Computed values

* MgTiO3 in R-3, on the lattice of MgSnO3: PBEsol0 computed smallest direct gap 5.739 eV [measured: unstrained MgTiO3 (geikielite, R-3): band gap 3.7 eV]
* fluorite TiO₂: LDA computed smallest direct gap 1.816 eV [measured: TiO2 (anatase, I41/amd): smallest direct gap 3.5 eV]
* hexagonal Li₃Sb in P6₃/mmc, no. 194: HSE06@PBE computed smallest direct gap 2.468 eV [measured: Li3Sb (Fm-3m): smallest direct gap 3.1 eV (film, optical)]
* ordered Sr₀.₅Ca₀.₅TiO₃ in P4/mmm, no. 123: HSE06 computed smallest direct gap 3.644 eV
* Hf₂PbBaO₆ in P4/mmm, no. 123, under biaxial strain of +0.8% in the (001) plane: HSE06@PBE (remark: doubtful: the step to a band edge, which was taken from another method's bands, may not hold here) computed smallest direct gap 5.005 eV
* wurtzite GaAs, -2.25% strain applied along the [112̄0] axis: GW (G0W0 from PBE) computed smallest direct gap 1.342 eV [measured: unstrained GaAs (cubic, F-43m): band gap 1.42 eV (direct)]
* ordered PdTe₀.₅Se₀.₅S, 2D form, ε_biax = -1% in plane: PBE0@PBE computed smallest direct gap 3.060 eV
* ordered MoS₀.₅SeTe₀.₅ in P3m1, no. 156, (0001) plane strained biaxially by +1.5%, remaining dimensions unchanged: LDA computed smallest direct gap 0.581 eV
* In3GaP4 in P-43m, -3.6% uniaxial strain along [110]: GW (G0W0 from PBE) computed smallest direct gap 1.242 eV [measured: In0.75Ga0.25P (P63mc): band gap 1.6 eV (nanostructure, 10 K, photoluminescence assigned to band-to-band emission)]
* AlGa₂P₃ in P3m1, no. 156, (0001) plane strained biaxially by +2%, remaining dimensions unchanged: GW (G0W0 from LDA) computed smallest direct gap 2.224 eV
* PbCd₅S₆ in Cm, no. 8: PBE0@PBE computed smallest direct gap 3.182 eV
* ordered Cd₀.₅Zn₀.₅S in R3m, no. 160: HSE06@PBE computed smallest direct gap 2.222 eV
* HfTiO4 in P-421m: B3LYP computed smallest direct gap 4.215 eV
* Sn4Te3Se, sheet: PBE computed smallest direct gap 0.757 eV
* WSnO₅ in Pm, no. 6: GLLB-SC computed smallest direct gap 2.337 eV
* Ga4P2AsSb in Pmm2: r2SCAN0 computed smallest direct gap 1.975 eV
* NiPtHf₂Ge₂ in P4̄m2, no. 115, under biaxial strain of -1% in the (001) plane: r2SCAN0 computed smallest direct gap 1.703 eV
* Te₂PbO₆ in P2₁/c, no. 14: rSCAN computed smallest direct gap 2.144 eV
* VTa₃O₁₀ in Pm, no. 6: r2SCANh computed smallest direct gap 2.696 eV
* AlZnScO₄ in R3m, no. 160, under biaxial strain of +1.5% in the (0001) plane: rev-vdW-DF2 computed smallest direct gap 3.347 eV
* RbN₃ in P4/mmm, no. 123: GW (G0W0 from PBE) computed smallest direct gap 6.726 eV
* ordered W₀.₅Mo₀.₅S₁.₅Se₀.₅ in P3m1, no. 156, under biaxial strain of -0.5% in the (0001) plane: PBE+D3(BJ) computed smallest direct gap 1.189 eV
* AlB3N4 in P-6m2, at 2 GPa: rev-vdW-DF2 computed smallest direct gap 2.163 eV
* Y6InAlN8 in C2/m: HSE06+D3(BJ)-ATM computed smallest direct gap 1.795 eV
* ordered Ga₀.₅Al₀.₅N in P3m1, no. 156, +3% strain applied along the [0001] axis: GW (G0W0 from PBE) computed smallest direct gap 3.959 eV
* ordered W₀.₅Mo₀.₅SSe in P6̄m2, no. 187, (0001) plane strained biaxially by -4.5%, remaining dimensions unchanged: HSE06@PBE computed smallest direct gap 1.796 eV [measured: W0.5Mo0.5SSe (alloy, P63/mmc): optical gap 1.74 eV (nanostructure, UV-Vis absorbance)]
* AlBN₂ in Amm2, no. 38: GLLB-SC computed smallest direct gap 5.454 eV
* ordered Hf₀.₅Ti₀.₅SSe, 2D form, uniaxial strain of +0.5% parallel to the shortest primitive vector: HSE06 computed smallest direct gap 0.925 eV
* SnTi₂O₆ in C2, no. 5: PBE0 computed smallest direct gap 6.080 eV
* cubic perovskite TiPbO₃: HSE06 computed smallest direct gap 2.766 eV
* WLa₂O₆ in P2₁2₁2₁, no. 19, +2% strain applied along the [010] axis: AM05 computed smallest direct gap 3.327 eV
* NbScBa₂O₆ in P4/mmm, no. 123: PBE computed smallest direct gap 0.749 eV